Simulation summary

| Compound | Symmetry | Case | measured | Functional | Remark | Result |
|---|---|---|---|---|---|---|
| orthorhombic Sc$_{2}$GaN$_{3}$ | Immm | neutral N vacancy (site 2 of 2), 30-atom simulation cell | - | GGA-PBE | - | mean outward shift of the defect site's first shell of neighbours 0.055 Å; largest shift of a host atom 0.079 Å |
| tetragonal TiNbRuAl$_{2}$ | I4mm | - | - | r²SCAN | - | density of states within about 0.2 eV of the Fermi level 0.633 states/eV per atom |
| tetragonal hafnium dioxide | - | (100) slab, slab thickness = 3.5 Å | HfO2 (phase not stated): electron affinity = 2.7 eV | PBE0@PBE | - | electron affinity 1.1 eV |
| orthorhombic Ta$_{2}$O$_{5}$ (tantalum(V) oxide) | Cmmm | (010) slab, slab thickness = 13.0 Å | bulk Ta2O5 (Amm2): band gap = 4.0 eV (powder, diffuse reflectance) | PBE0@PBE | - | calculated smallest direct gap 4.505 eV |
| orthorhombic Mg$_{2}$CdZn$_{2}$Te$_{5}$ | Imm2 | (010) slab, slab thickness = 4.4 Å | - | r²SCAN | - | ionization energy 5.8 eV |
| hexagonal gallium monophosphide | - | (11-20) slab, slab thickness = 7.8 Å | GaP (P63mc): band gap = 2.19 eV (nanostructure, film, 10 K, photoluminescence excitation) | GGA-PBEsol | - | calculated band gap 1.7 eV |
| rock-salt ZrN | Fm-3m | - | a = 4.56 Å (NaCl type), density = 7.32 g/cm³ (theoretical density) | GGA-PBEsol | - | lattice constant a 4.551 Å; density 7.413 g/cm³; mean distance to the nearest neighbour 2.276 Å; mean distance from N to its 6 nearest neighbours 2.276 Å |
| hexagonal LiBaBi | P-62m | (10-10) slab, slab thickness = 7.3 Å | - | HSE06@PBE | - | electron affinity 2.2 eV |
| tetragonal SnSiC$_{2}$ | P-4m2 | neutral Si vacancy, 32 atoms per supercell, pure elements as reference | - | MS2 | doubtful: it includes the strain energy of another functional's geometry | formation energy 7.1 eV |
| monoclinic WRuIr$_{2}$O$_{8}$ | P2/m | - | - | PET-OMat-S (machine-learned potential) | - | bulk modulus 255 GPa |
| hexagonal ZrSSe | P6$_{3}$mc | two-dimensional crystal, 2-layer slab | - | PBE+D3(BJ) | doubtful | electron affinity 5.6 eV |
| tetragonal CoNiAl$_{2}$ | P4/mmm | (110) slab, slab thickness = 9.9 Å | - | LDA | - | work function 5.0 eV |
| chalcopyrite silver aluminum diselenide | I-42d | Al-site Sn, sublattice concentration 1/8 | - | MACE-MPA-0 (machine-learned potential) | - | substitution energy 1.7 eV |
| ilmenite sodium metaantimonate | - | - | band gap = 3.6 eV (ilmenite) | r²SCAN | - | calculated band gap 3.6 eV |
| ZnIn2Se4 | Aem2 | - | ZnIn2Se4 (I-4): volume = 26.60 Å³/atom (diffraction) | PW91 | - | volume 28 Å³/atom |
| rhombohedral In$_{2}$PAs | R3m | (11-20) slab, slab thickness = 6.4 Å | - | LDA | doubtful: it includes the strain energy of another functional's geometry | surface energy 0.8 J/m2 |
| trigonal Y$_{3}$Si$_{2}$I | P-3m1 | (11-20) slab, slab thickness = 4.1 Å | - | GGA-PBEsol | - | surface energy 1.1 J/m2 |
| trigonal NiCuAl | P3m1 | (11-20) slab, slab thickness = 4.0 Å | - | GGA-PBEsol | - | mean distance to the nearest neighbour 2.405 Å; distance between the film's outermost nuclei 2.930 Å; shortest distance between two atoms 2.334 Å |
| monoclinic AgCu$_{4}$Al$_{5}$ | Cm | (010) slab, slab thickness = 4.1 Å | - | r²SCAN | doubtful | density of states within about 0.2 eV of the Fermi level 0.364 states/eV per atom |
| tetragonal Ag$_{6}$InSn | P4/mmm | In-site Pb, sublattice concentration 1/4 | - | WC | doubtful: the k-mesh, or the interpolation on it, may be too coarse | density of states within about 0.4 eV of the Fermi level 0.263 states/eV per atom |
| TiNbSi4 | F222 | (110) surface, 4.1 Å film | - | PET-OMAD-S (machine-learned potential) | - | surface energy 2.3 J/m2 |
| Sb4SeTe5 | P1 | neutral Sb vacancy (site 3 of 4), 30-atom cell, from the pure elements | - | PET-OMAD-S+D3(BJ) (machine-learned potential) | - | formation energy 1.1 eV |
| hexagonal ZnAg$_{3}$ | P6$_{3}$/mmc | neutral Zn vacancy, 24-atom supercell, Zn-rich conditions | - | GGA-PBEsol | doubtful | formation energy 0.9 eV |
| rhombohedral MoRe$_{3}$S$_{4}$Te$_{4}$ | R3m | neutral Te vacancy (next to 3 Re), 24 atoms per supercell, pure elements as reference | - | GGA-PBEsol | - | formation energy 2.7 eV |